Simulation summary

With DFT (PBE), we obtain for HfGeTi₂O₈ (P422, tetragonal) a lattice constant a of 4.996 Å, a lattice constant c of 4.872 Å, a density of 6.484 g/cm³, a mean distance to the nearest neighbour of 1.933 Å, a shortest distance from Hf to its first shell of neighbours of 2.180 Å and a longest distance from Hf to its first shell of neighbours of 2.180 Å.
Calculations on Ir₃Ni₃GeSi₂ (P6̄, hexagonal) with DFT (PBE) yield a lattice constant a of 6.008 Å, a lattice constant c of 3.692 Å, a density of 12.68 g/cm³, a mean distance to the nearest neighbour of 2.350 Å, a shortest distance from Ir to its first shell of neighbours of 2.422 Å and a longest distance from Ir to its first shell of neighbours of 2.987 Å.
With PBE+D3(BJ), we obtain for WMoSSe₃ (P3m1, trigonal) (-1.5% biaxial strain parallel to (0001)) a lattice constant a of 3.197 Å, a lattice constant c of 12.68 Å, a density of 8.124 g/cm³, a mean distance to the nearest neighbour of 2.481 Å, a shortest distance from W to its first shell of neighbours of 2.409 Å and a longest distance from W to its first shell of neighbours of 2.529 Å.
With PBE+U, we obtain for BaCrMnO₄ (Pmn2₁, orthorhombic) a lattice constant a of 12.38 Å, a lattice constant b of 5.468 Å and a lattice constant c of 5.928 Å.
Calculations on NiPS₃ (C2/m, monoclinic) (+3% biaxial strain parallel to (001)) with PBE+D3(BJ) yield a lattice constant a of 5.919 Å, a lattice constant b of 10.26 Å, a lattice constant c of 6.388 Å, a density of 3.341 g/cm³, a mean distance to the nearest neighbour of 2.136 Å and a shortest distance from P to its first shell of neighbours of 2.058 Å. Measurements on NiPS3 (C2/m) find a = 5.808, b = 10.095, c = 6.63 Å (powder X-ray diffraction, on the paper's own axes).
With DFT (PBE), we obtain for Sr₂BiNbO₆ (P4/mmm, tetragonal) a lattice constant a of 4.278 Å, a lattice constant c of 8.511 Å, a density of 6.109 g/cm³ and a mean distance to the nearest neighbour of 2.246 Å.
Calculations on Sn₃Ge₃N₈ (C2, monoclinic) (uniaxial [100] strain of +1%) with DFT (r2SCAN) yield a lattice constant a of 10.12 Å, a lattice constant b of 7.144 Å, a lattice constant c of 7.039 Å, a density of 6.210 g/cm³, a mean distance to the nearest neighbour of 1.889 Å and a shortest distance from Sn to its first shell of neighbours of 2.016 Å.
Calculations on Mg7FeGe4O16 (P-1) with PBE+U yield a lattice constant a of 4.984 Å, a lattice constant b of 6.101 Å and a lattice constant c of 10.46 Å.
With PBE+D3(BJ), we obtain for TaWS2Se2 (P3m1) (+0.5% biaxial strain in the (0001) plane) a lattice constant a of 3.303 Å, a lattice constant c of 24.73 Å, a density of 8.338 g/cm³, a mean distance to the nearest neighbour of 2.494 Å, a shortest distance from S to its first shell of neighbours of 2.429 Å and a longest distance from S to its first shell of neighbours of 2.451 Å.
With DFT (PBE), we obtain for MgCu₃S₄ (P4mm, tetragonal) (12 GPa) a lattice constant a of 6.177 Å, a lattice constant c of 3.212 Å, a density of 4.651 g/cm³, a mean distance to the nearest neighbour of 2.308 Å, a shortest distance from S to its first shell of neighbours of 2.260 Å and a longest distance from S to its first shell of neighbours of 2.267 Å.
Calculations on NaCl-type YbS with DFT (PBE) (remark: doubtful) yield a lattice constant a of 5.651 Å and a mean distance to the nearest neighbour of 2.826 Å. Experiment gives it a = 5.699 Å (polycrystal, 300 K, X-ray diffraction).
Calculations on Mo₃InSe₃ (P6₃/m, hexagonal) (-2% biaxial strain parallel to (0001)) with DFT (PBEsol) yield a lattice constant a of 8.570 Å, a lattice constant c of 4.500 Å, a density of 7.421 g/cm³, a mean distance to the nearest neighbour of 2.674 Å, a shortest distance from Mo to its first shell of neighbours of 2.580 Å and a longest distance from Mo to its first shell of neighbours of 2.720 Å. When unstrained Mo3InSe3 (P63/m) is measured, a = 8.88, c = 4.49 Å.